DFT results

According to HSE06 with spin-orbit coupling where it matters, over all directions, antifluorite magnesium germanide has a mean electron effective mass of 0.26 electron masses. When it is measured, the electron mass is 0.18 m_e.
At the r2SCAN level, Tl₃P₁₁ (Cm, monoclinic) shows a formation energy of 0.01 eV per atom.
At the r2SCAN level, Al₄SiO₈ (P1̄, triclinic) shows a formation energy of -3.20 eV per atom.
At the Boltzmann equation in r2SCAN level, Li₂MgSi (P4̄3m, cubic) shows a share of the lattice thermal conductivity that is tunnelling between modes at 300 K by the Boltzmann equation in r2SCAN of 21.95 %, a ratio of the best direction's lattice thermal conductivity to the worst's at 300 K by the Boltzmann equation in r2SCAN of 1.00, a lattice thermal conductivity in its worst direction at 300 K by the Boltzmann equation in r2SCAN of 3.50 W/(m K), a mean width of the phonons, as a share of their frequency, in r2SCAN at 300 K of 4.1 % and a mean lattice thermal conductivity in r2SCAN at 300 K of 3.5 W/(m K).
According to G0W0 from r2SCAN (with r2SCAN's spin-orbit coupling added), RbPbAsO₄ (Pnma, orthorhombic) has a calculated least direct gap by G0W0 with spin-orbit coupling of 5.66 eV and a calculated excess of the least direct gap over the band gap by G0W0 with spin-orbit coupling of 0.00 eV.
At the r2SCAN+rVV10 level, Au₂O(SeO₃)₂ (Pba2, orthorhombic) shows a volume of 14.3 Å³ per atom. In experiments on Au2O(SeO3)2 (Pba2), the volume is 14.18 Å³/atom (diffraction).
According to r2SCAN, Sr₆CaSn(BO₃)₆ (R3̄, rhombohedral) has a volume of 12.6 Å³ per atom.
At the r2SCAN level, Bi₅O₇(NO₃) (pentabismuth heptaoxide nitrate) (P2₁/c, monoclinic) shows a shear modulus of 21 GPa and a Young's modulus of 52 GPa.